DFT results

[r2SCAN] InTaO4 (C2/m): band-gap shift per unit pressure = 50.8 meV/GPa, calculated change in band gap per unit volumetric strain = -8.93 eV, calculated direct band gap deformation potential ∂Eg,dir/∂ln V = -9.01 eV, bulk modulus B = 176 GPa [experiment: InTaO4 (P2/c): bulk modulus 179 GPa (powder, X-ray diffraction under pressure)]
[r2SCAN] TaW4Si10 (I4/mmm): cell volume per atom = 13.6 Å³/atom
[r2SCAN] ScZr2Ag (Cm): CIELAB lightness = 81, color coordinate a* = 1, CIE b* = 2, CIELAB chroma = 2
[r2SCAN+rVV10] NH4VO2(HPO4) (Pca21): band-gap shift per unit pressure = -19.0 meV/GPa, calculated change in band gap per unit volumetric strain = 0.67 eV, calculated direct band gap deformation potential ∂Eg,dir/∂ln V = 0.67 eV, bulk modulus B = 35.1 GPa
[r2SCAN] La3Si2 (P4/mbm): number of electrons in occupied 5d states per La atom = 2.2, EF-referenced center of mass of the occupied La 5d partial DOS = -1.52 eV, number of electrons in occupied 4f states per La atom = 0.1, EF-referenced center of mass of the occupied La 4f partial DOS = -1.16 eV, number of electrons in occupied 3p states per Si atom = 2.9, EF-referenced center of mass of the occupied Si 3p partial DOS = -1.97 eV
[r2SCAN] AgV4S8 (C2/m): total magnetic moment per atom = 0.00 Bohr magnetons per atom
[r2SCAN] Sc2TiZnC (P4/mmm): bulk modulus B = 116 GPa
[r2SCAN+U] Fe3(PO4)2(OH)3 (Pbcn): cell volume per atom = 9.9 Å³/atom [experiment: volume 9.81 Å³/atom (diffraction)]
[r2SCAN] CaIn2S4 (Cmcm): abs(CQ) for In = 225 MHz, position of the highest-frequency peak in the indium NQR spectrum = 37.4 MHz
[r2SCAN] Ca2ScO3 (Immm) (remark: metallic, and in good metals electrons carry most of the heat): carrier thermal conductivity at 300 K according to the Wiedemann–Franz law = 31 W/mK, K/μ = 1.44, vl = 8.37 km s⁻¹, shear wave velocity = 5.03 km s⁻¹, average sound velocity = 5.56 km s⁻¹, T_Debye = 711 K, minimum phonon thermal conductivity = 1.9 W/mK
[r2SCAN+rVV10] KYSnBr6 (P-31c): hole effective mass mh* in the (001) plane = 10 m0, hole mass parallel to the c-axis = 13 m0
[r2SCAN] La6Ru2Ge (C2/c): abs(CQ) for Ge = 36.9 MHz, position of the highest-frequency peak in the germanium NQR spectrum = 5.99 MHz
[r2SCAN] ScCoGa2 (Cmcm): abs(CQ) for Co = 18.6 MHz, position of the highest-frequency peak in the cobalt NQR spectrum = 3.64 MHz, electric field gradient Vzz at Ga = 6.44 ×10²¹ V/m², Ga-site field-gradient asymmetry parameter = 0.01, abs(CQ) for Ga = 26.6 MHz, position of the highest-frequency peak in the gallium NQR spectrum = 13.3 MHz
[r2SCAN+U] PbCuTe2O7 (Pbcm): cell volume per atom = 13.6 Å³/atom [experiment: volume 13.47 Å³/atom (296 K, diffraction)]
[r2SCAN] FeRh12B6 (Im-3): electronic density of states at the Fermi level N(EF) = 0.47 per eV per atom
[r2SCAN] BaSO4 (P21/c): calculated bandgap energy = 6.73 eV
[r2SCAN] Au7Zn2Al (P3m1): formation energy = -0.14 eV per atom
[r2SCAN+rVV10] Li3Y2PuTe6 (C2/m): first-neighbor distance r(Li–Te) = 3.00 angstrom, first-neighbor distance r(Y–Te) = 3.08 angstrom, first-neighbor distance r(Pu–Te) = 3.12 angstrom
[r2SCAN+rVV10] Ba2GaBi5 (I4mm): EF-referenced center of mass of the occupied Bi 6s partial DOS = -10.82 eV, number of electrons in occupied 6p states per Bi atom = 3.5, EF-referenced center of mass of the occupied Bi 6p partial DOS = -2.44 eV
[r2SCAN] Ba2IrO4 (I4/mmm): ħω_p = 2.49 eV, RMS Fermi velocity = 3.11 ×10⁵ m/s, ρλ = 26.6 ×10⁻¹⁶ Ω m², ħω_p,min = 0.26 eV, largest principal plasma frequency = 3.05 eV, ρ × λ (best axis) = 17.8 ×10⁻¹⁶ Ω m²
[r2SCAN] Sc2Cr4Al3C3 (C2/c) (remark: metallic, and in good metals electrons carry most of the heat): K/μ = 1.23, vl = 8.02 km s⁻¹, shear wave velocity = 5.01 km s⁻¹, average sound velocity = 5.52 km s⁻¹, T_Debye = 703 K, minimum phonon thermal conductivity = 1.8 W/mK
[r2SCAN+rVV10 shifted to the HSE06 gap] Cs3NaTh2S6 (C2/m): threshold energy for direct absorption of 1 per micrometer = 3.87 eV, calculated optical absorption onset relative to Eg = 0.18 eV, threshold energy for direct absorption of 10 per micrometer = 4.07 eV, absorption coefficient at 589 nm from direct transitions = 0.00 per μm, ideal solar cell efficiency for a 0.5 μm thick absorber with direct absorption only = 0.2 %
[r2SCAN] CaMg4Pd5 (P4/mmm): electronic density of states at the Fermi level N(EF) = 0.38 per eV per atom
[r2SCAN] ZrV2P (Cmcm): cell volume per atom = 15.2 Å³/atom